Calculated properties

- ordered CdS0.25Se0.25Te0.5 in Pm, No. 6: revPBE+D3(BJ) (remark: doubtful: the gap is so narrow that the bands may be inverted) effective mass of electrons 0.06 mₑ
- TiSnS4 in I-4m2: PBEsol (remark: doubtful) effective mass of electrons 0.52 mₑ
- Mg$_{2}$AsI in R3m: r²SCAN+D3(BJ) effective mass of electrons 0.20 mₑ
- GeSiO$_{4}$ in Cmmm, +1.6% uniaxial strain along [100]: PBE effective mass of electrons 0.34 mₑ
- PbFCl-type SrFCl, -1.5% uniaxial strain along [100]: LDA effective mass of electrons 0.54 mₑ
- Sr$_{2}$HfZrO$_{6}$ in Amm2: PBE effective mass of electrons 0.66 mₑ
- MoWTe$_{4}$ in P$\bar{6}$m2: optB86b-vdW effective mass of electrons 0.48 mₑ
- Pb$_{2}$ZrSnO$_{6}$ in Cm, +2.4% biaxial strain in the (001) plane, other dimensions held: LAK effective mass of electrons 0.38 mₑ
- PbHgSe$_{2}$ in R3m: revPBE+D3(BJ) effective mass of electrons 0.94 mₑ
- K$_{3}$GaP$_{2}$ in C2/c: PBE+D3(BJ) effective mass of electrons 0.33 mₑ
- CdGa$_{2}$S$_{4}$ in Fd$\bar{3}$m, -1.2% uniaxial strain along [001]: r2SCAN effective mass of electrons 0.46 mₑ; vs expt.: unstrained CdGa2S4 (I-4): electron mass 0.21 m_e (single crystal, along c, 10 K, analysis of measured exciton spectra)
- BaPbSn2O6 in P4/mmm: PBEsol effective mass of electrons 0.22 mₑ
- CdAlS$_{2}$Cl in P2/m, at 1.5 GPa: r²SCAN+D3(BJ) effective mass of electrons 0.30 mₑ
- InAlO$_{3}$ in R3c: PBEsol effective mass of electrons 0.27 mₑ
- Y$_{2}$HfGeO$_{7}$ in Cm, at 7.5 GPa: PBE effective mass of electrons 0.59 mₑ
- GeTeO$_{4}$ in Cmmm, at 10 GPa: PBE+SOC effective mass of electrons 0.79 mₑ